Experimentally, GaN (P63mc) has a volume of 11.52 Å³/atom (diffraction). We ran DFT-PBEsol on wurtzite GaN [P63mc] and found that its volume per atom is 11.4 Å^3/atom. We ran DFT-PBE on LiAgClBr [No. 123] ((100) in-plane biaxial strain of -2.4%) and found that its volume per atom is 21.5 Å^3/atom. When NdCr4C4 [P42/nmc] is calculated with DFT-PBE, the volume per atom is 10.1 Å^3/atom. Experiment gives TiNiSi (Pnma) a volume of 13.19 Å³/atom (diffraction). When E-phase TiNiSi is calculated with CHGNet 0.3.0 (machine-learned potential), the volume per atom is 13.3 Å^3/atom. When MnCo<sub>2</sub>NiB<sub>2</sub> [No. 8] is calculated with LAK (remark: doubtful), the volume per atom is 9.4 Å^3/atom. When HfZrGe<sub>2</sub>O<sub>8</sub> [No. 12] is calculated with DFT-PBE, the volume per atom is 11.4 Å^3/atom. We ran DFT-PBEsol on NaLiBa<sub>6</sub>N<sub>2</sub> [No. 187] ((0001) in-plane biaxial strain of +3%) and found that its volume per atom is 42.8 Å^3/atom. We ran PBE+U on NaAsVO<sub>4</sub> [No. 148] and found that its volume per atom is 14.7 Å^3/atom. As measured, NiFe (P4/mmm) has a volume of 11.49 Å³/atom (diffraction). We ran DFT (r2SCAN) on L10 NiFe [P4/mmm] and found that its volume per atom is 11.1 Å^3/atom. When BiSb3Te6 [R3m] (-1% uniaxial strain along [1-100]) is calculated with SevenNet-l3i5+D3(BJ) (machine-learned potential), the volume per atom is 31.8 Å^3/atom. When Hf<sub>2</sub>Nb<sub>3</sub>N<sub>5</sub> [No. 166] (under 5 GPa) is calculated with DFT (r2SCAN), the volume per atom is 10.9 Å^3/atom. When CoPd [No. 166] (under uniaxial strain of +2% in the [0001] direction) is calculated with DFT-PBEsol, the volume per atom is 12.9 Å^3/atom. As measured, PtS (P42/mmc) has a volume of 18.36 Å³/atom (diffraction). When tetragonal PtS is calculated with PET-OMAD-S (machine-learned potential), the volume per atom is 18.3 Å^3/atom. We ran DFT-PBE on Co<sub>2</sub>RuSi<sub>6</sub> [No. 164] and found that its volume per atom is 13.6 Å^3/atom. Experimentally, unstrained BaHfSi3O9 (P-6c2) has a volume of 14.20 Å³/atom (diffraction). We ran DFT (r2SCAN) on hexagonal BaHfSi₃O₉ [P6̄c2] (under biaxial strain of +1.6% in the (0001) plane) and found that its volume per atom is 14.4 Å^3/atom. When Rb3PBr6 [Fm-3m] (at 1 GPa) is calculated with DFT-PBE, the volume per atom is 37.2 Å^3/atom. We ran DFT-PBEsol on Pb<sub>2</sub>HfTaO<sub>6</sub> [No. 123] ((001) in-plane biaxial strain of -1%) and found that its volume per atom is 13.4 Å^3/atom. We ran PET-OMat-S (machine-learned potential) on AlBN<sub>2</sub> [No. 8] ((001) in-plane biaxial strain of -1%) and found that its volume per atom is 8.7 Å^3/atom. We ran PET-OMat-S (machine-learned potential) on RhAl<sub>3</sub> [No. 221] (under uniaxial strain of -2% in the [111] direction) and found that its volume per atom is 14.4 Å^3/atom. As measured, PbO (P4/nmm) has a volume of 19.84 Å³/atom (diffraction). We ran rev-vdW-DF2 on tetragonal PbO and found that its volume per atom is 20.5 Å^3/atom. When SnGeSi<sub>2</sub>O<sub>8</sub> [No. 35] (under uniaxial strain of +2.4% in the [100] direction) is calculated with DFT-PBEsol, the volume per atom is 9.4 Å^3/atom. When MnVO3 [R3c] is calculated with DFT-PBEsol (remark: doubtful: two programs disagree under PBEsol), the volume per atom is 9.9 Å^3/atom. When In<sub>2</sub>NP [No. 26] (under uniaxial strain of +1% in the [100] direction) is calculated with DFT-PBEsol, the volume per atom is 20.0 Å^3/atom. When RhAg<sub>4</sub> [No. 87] is calculated with DFT-PBEsol, the volume per atom is 15.9 Å^3/atom.